When PrScO3 (Pnma) is measured, the volume is 13.01 Å³/atom (298 K, diffraction).
Q: What does LDA give for orthorhombic PrScO3?
A: The volume is 13 Å³/atom.

Q: What does HSE06 give for PdSnS (space group #146)?
A: The calculated band gap is 0.5 eV.

Q: What does PBEsol, with HSE06's band energies give for CsScO2 (space group P63/mmc) (carriers: electrons)?
A: The acoustic phonons' share of the electrons' resistance, to the nearest 5% is 5 % and the electrons' density-of-states mass on HSE06's bands is 1.16 mₑ.

Q: What does linear response in PBEsol give for Nb2MoOs (space group #225)?
A: The electron-phonon coupling λ is 0.28.